Q: What does DFT-HSE06 give for hexagonal barium monoselenide (P6₃/mmc, #194)?
A: The calculated energy gap is 2.52 eV.
As measured, BaSe (cubic) has a band gap of 3.6 eV (70 K, direct).

Task: estimate the HSE06+D3(BJ) result for TiSe2 (P63/mmc) (remark: doubtful).
Answer: calculated energy gap 0.28 eV
When TiSe2 (P-3m1) is measured, the band gap is 0.07 eV.